DFT results

intermetallic CoAl (space group Cm) by DFT-PBEsol -> density of electronic states g(E) within roughly 0.2 eV on either side of the Fermi level 0.853 states/eV per atom, spin polarization near the Fermi level -23.48 %, maximum local spin moment 0.492 μB
simple cubic Bi (space group Pm-3m) by LAK -> atomic volume 38 A^3/atom [experiment: Bi (R-3m): volume = 35.38 Å³/atom (diffraction)]